First-principles data

semi-Heusler MnCuSb | PBEsol (remark: not the ground state) | crystallographic density D_x: 7.484 g/cm3 | mean nearest-neighbour distance: 2.587 Å | unit-cell edge length a: 5.974 Å | average distance from the Cu site to its 8 nearest neighbors: 2.587 Å [measured: a = 6.097 Å (X-ray powder diffraction)]
Hf4VCN4 (R3m) | SevenNet-l3i5 (machine-learned potential) | bulk elastic modulus: 251 GPa
ordered Sn0.25Si0.25Ge0.5 (Pm), +4.5% shear deformation between [001] and [010] | PBEsol | calculated bandgap: 0.00 eV
Cs2LiCoF6 (R-3m) | r2SCAN | total magnetic moment per atom: 0.40 μB per atom